DFT results

Task: estimate the PBEsol result for orthorhombic lanthanum yttrium sulfide (space group Cmcm).
Answer: calculated band gap E_g 0.63 eV
Measurements on LaYS3 (P21/m) find a band gap of 2.0 eV (at an unstated temperature).

Q: What does HLE16 give for orthorhombic Y2Sc2AlN5 (space group Immm)?
A: The calculated band gap E_g is 0.82 eV.

Task: estimate the LDA result for trigonal ZnH2CdO2Cl2 (space group P3m1).
Answer: electron effective mass m* 0.31 m_0

Q: What does r2SCAN give for cubic RhPS (space group P2_13) (on the lattice of RhPSe)?
A: The mean NN distance is 2.257 Å and the average S-site bond length (4 nearest neighbors) is 2.420 Å.

Q: What does HSE06 give for monoclinic Cd3AsClI2 (space group Pm) (on the lattice of Cd3SbClI2)?
A: The calculated band gap E_g is 1.59 eV.

Task: estimate the PBEsol result for hexagonal PtAgZn6 (space group P-6m2).
Answer: a 5.438 Å, cell parameter along the c axis 4.405 Å, ρ 10.23 g/cm3 and mean NN distance 2.703 Å

Task: estimate the PBEsol+D3 result for trigonal GaB2P2Sb (space group P3m1).
Answer: mean atomic volume 16.4 Å^3/atom

Task: estimate the PET-OMat-S (machine-learned potential) result for monoclinic KRhTe2 (space group C2/m).
Answer: highest Γ-point phonon frequency of the simulation cell 191.4 1/cm

Q: What does PBEsol give for cubic CaMgAg4 (space group F-43m)?
A: The bulk resistivity at room temperature is 11.0 uOhm cm.

Q: What does r2SCAN give for orthorhombic TaNbWC3 (space group Fmm2)?
A: The a is 4.432 Å, the b is 4.434 Å, the cell parameter along the c axis is 13.32 Å, the ρ is 12.53 g/cm3, the mean NN distance is 2.195 Å and the mean Ta–neighbor distance (6 nearest neighbors) is 2.212 Å.

Q: What does LAK give for trigonal WVSe2Te2 (space group P3m1)?
A: The N(E) within ~0.2 eV of E_F is 0.149 states/eV per atom, the spin polarization near the Fermi level is 7.93 % and the max. atomic spin moment m_s is 1.142 μ_B.

Q: What does r2SCAN give for BaSiSe3 (space group C2/m) (remark: doubtful)?
A: The orientationally averaged effective hole mass (harmonic average) is 1.116 m_0.

Q: What does TM give for tetragonal ordered Mo0.25W0.75S3 (space group P4)?
A: The electron effective mass m* is 0.42 m_0.

Task: estimate the PET-OMAD-S (machine-learned potential) result for α-tungsten trioxide (space group P4/ncc).
Answer: mean atomic volume 13.7 Å^3/atom
In experiments on it, the volume is 13.74 Å³/atom (diffraction).

Task: estimate the LDA result for hexagonal SrZnSi (space group P6_3/mmc).
Answer: N(E) within ~0.2 eV of E_F 0.247 states/eV per atom

Task: estimate the PET-OMAD-S (machine-learned potential) result for monoclinic ordered ScSi0.75Ge0.25 (space group Cm).
Answer: formation enthalpy -0.91 eV atom⁻¹